First-principles data

* Zn2SSe, nanosheet: HSE06 (remark: doubtful) electron affinity χ 4.60 eV
* orthorhombic SnGe in Fmmm, +1.5% shear strain between [010] and [100]: PW91 density of states within about 0.2 eV of the Fermi energy 0.405 states/eV per atom
* monoclinic BaS2 in C2/c, +2.25% shear strain between [100] and [010]: HSE06 theoretical energy band gap 2.50 eV; vs lab value: BaS2 (C2/c): band gap = 2.72 eV (nanostructure, diffuse reflectance)
* InP: PBE ν (Hill average) 0.273, calculated Vickers hardness (empirical relation) 4.794 GPa, longitudinal sound velocity v_l (polycrystalline) 4.745 km/s, polycrystalline shear wave velocity 2.652 km/s, elastic Debye temperature θ_D 293.7 K; vs lab value: Poisson's ratio = 0.36, microindentation hardness = 4.1 GPa, longitudinal speed of sound = 5.13 km/s, transverse speed of sound = 3.103 km/s (zincblende, 300 K, one of two shear modes), Debye temperature = 420 K (cubic, 300 K)
* wurtzite AlSb in P6_3mc, +0.75% biaxial strain in the (0001) plane: PBE+D3(BJ) total energy per atom referenced to zero strain 1.234 meV per atom, ⟨σ_∥⟩ (tension positive) 0.889 GPa
* triclinic ZrHf3O8 in P1: SevenNet-l3i5 (machine-learned potential) E_f -3.50 eV per atom
* tetragonal GaCoMn2N in P4/mmm: PET-OMat-S (machine-learned potential) C44 70.66 GPa
* MoReS2Se2 in P-6m2, +1% biaxial strain in the (0001) plane, other dimensions held: PBE theoretical energy band gap 0.00 eV
* monoclinic Na2H2SbCl in Pm: PBE0@PBE theoretical energy band gap 1.86 eV
* HfZrVNb2N5 in Imm2: PBE V/N 10.9 Å^3/atom
* hexagonal GaAs in P6_3/mmc: PBEsol density of states within about 0.2 eV of the Fermi energy 0.446 states/eV per atom, mean Fermi velocity ⟨v_F⟩ 8.567 10⁵ m/s
* orthorhombic Pd2CoTi3Ge3 in Amm2: PET-OMat-S (machine-learned potential) (remark: without LO-TO splitting) highest-frequency Γ mode without LO–TO splitting 277 cm⁻¹
* monoclinic Cd6S5Se in Cm: PBEsol smallest first-neighbour distance of selenium 2.607 angstrom, distance from Se to its farthest first-shell neighbor 2.624 angstrom
* monoclinic AlGa5N6 in Cm: LDA (remark: doubtful: it includes the strain energy of another functional's geometry) E_f -0.87 eV per atom
* hexagonal Mn5HfO6 in P-6: PBE (remark: not the ground state; doubtful: it includes the strain energy of another functional's geometry) E_f -1.57 eV per atom
* orthorhombic NbTiHf2Si4 in Pmmm: PBEsol V/N 15.9 Å^3/atom
* rhombohedral Zn2Mg3S3Se2 in R3m: revTPSS average electron effective mass 0.18 mₑ
* trigonal Ge3C in P3m1: LDA lowest optical phonon frequency at Γ (imaginary shown as negative) 72.93 cm⁻¹
* rhombohedral MoW in R-3m, at 3 GPa: PBEsol density of states within about 0.2 eV of the Fermi energy 0.752 states/eV per atom, mean Fermi velocity ⟨v_F⟩ 6.904 10⁵ m/s
* Y2InGaN4 in R3m: PBEsol average electron effective mass 0.32 mₑ
* LuCuBiI in P3m1: PBEsol V/N 29.1 Å^3/atom
* InSe, nanosheet, -1.5% biaxial strain in its plane: LDA electron affinity χ 4.67 eV
* MgSiN2 in P-6m2: PET-MAD-S 1.6 (machine-learned potential) E_f 0.36 eV per atom
* hexagonal ScB5N6 in P-62m: r2SCAN+D3(BJ) theoretical energy band gap 2.80 eV